compound & space group & case & measured & theory & calculated band-gap energy [eV] \\
\hline
Al3P2As(100) surface & Imm2 & film 3.9 angstroms in thickness & - & PBEsol & 2.09 \\
Sb2Te3 & Pnma & sheet, 1 layer & bulk Sb2Te3 (rhombohedral tetradymite-type, R-3m): band gap = 0.24 eV (300 K, tunnelling spectroscopy) & HSEsol & 1.22 \\
CdMgCl4 & C2/m & - & - & HSE06@PBE & 5.25 \\
SnGePI & - & free-standing 2D crystal & - & LDA & 1.02 \\
Na2Se3(110) surface & Cmc2_1 & film 17.3 angstroms in thickness & - & PBEsol & 0.72 \\
Ni2Y2Ge & - & (100) thin film, approximately 8 Å thick, indexed in the unit cell of the ordered structure & - & r2SCAN & 0.00 \\
CdCl2 & R-3m & - & band gap = 6.4 eV (single crystal, near-normal-incidence reflectance) & HSE06@PBE & 4.71 \\
HgCdTe2(11-20) surface & P3m1 & film 4.6 angstroms in thickness & - & optB86b-vdW & 1.84 \\
wurtzite AlAs & - & - & AlAs (F-43m): band gap = 2.16 eV (approximate) & HSE06 & 2.43 \\
Ga3As2Sb(100) surface & I-4m2 & film 6.2 angstroms in thickness & - & PBEsol & 0.00 \\
SnAg2BaSe4(010) surface & I222 & film 7.7 angstroms in thickness & bulk SnAg2BaSe4 (orthorhombic, I222): band gap = 1.42 eV & HSE06@PBE & 2.44 \\
TaHf2C3(001) surface & I4/mmm & film 13.7 angstroms in thickness & - & PBE & 0.00 \\
PbNa(110) surface & P4/mmm & film 11.9 angstroms in thickness & - & r2SCAN & 0.00 \\
NbTa3 & Fm-3m & - & - & r2SCAN+rVV10 & 0.00 \\
B20 RuGe & P213 & (001) surface, 9.7 Å film & bulk RuGe (B20 cubic, P213): band gap = 0.15 eV (ceramic, electrical resistivity) & PBEsol & 0.00 \\
CaWO4 & I41/a & - & - & r2SCAN & 4.47 \\
zinc-blende CdTe(110) surface & F-43m & film 9.3 angstroms in thickness & bulk CdTe (cubic, F-43m): band gap = 1.44 eV (direct) & revPBE & 1.57 \\
Bi3SbSe3Te3 & Cm & - & - & r2SCAN+D3(BJ) & 0.49 \\
In3PAs2 & P3m1 & (11-20) surface, 8.6 Å film & bulk In3PAs2 (alloy, F-43m): band gap = 0.7 eV (0 K, transmission edge and photoluminescence) & HSE06+D3(BJ) & 1.56 \\
CsBiF6 & R-3 & (11-20) surface, 12.4 Å film & - & HSE06@PBE & 5.01 \\
Pd2AsPBr2 & P2_1 & - & - & HSEsol & 0.54 \\
LaY4N5 & R-3m & (11-20) surface, 7.0 Å film & - & HSE06+D3(BJ)-ATM & 1.64 \\
vacancy-ordered double perovskite SnRb2Cl6(111) surface & Fm-3m & film 17.5 angstroms in thickness & bulk SnRb2Cl6 (Fm-3m): optical gap = 4.42 eV (powder, diffuse reflectance) & PBE0@PBE & 4.77 \\
GaAlCu2O4 & P-3m1 & - & CuAl0.5Ga0.5O2 (alloy, R-3m): band gap = 2.84 eV (optical absorption) & HSE06 & 2.72 \\
Zn7HgSe8 & Pm & - & - & HSE06@PBE & 1.54 \\
GaAl2As3(11-20) surface & P3m1 & film 8.0 angstroms in thickness & - & PBE0@PBE & 2.37 \\
ZnCdS2(11-20) surface & R3m & film 4.0 angstroms in thickness & - & PBE & 2.36 \\
monoclinic ZrO2(010) surface & - & film 7.8 angstroms in thickness & bulk ZrO2 (P21/c): band gap = 5.5 eV & HSE06@PBE & 3.56 \\
PdHfSi & Pnma & - & - & AM05 & 0.00 \\
CaZn2Sb2 & - & (10-11) film, about 14 Å thick, with Mg for the outermost Zn & - & vdW-DF-cx & 0.56 \\
SbGaSe2Te & R3m & - & - & PBE+D3(BJ) & 0.00 \\
ZrNbC2 & R-3m & (11-20) surface, 4.8 Å film & - & PBE & 0.00 \\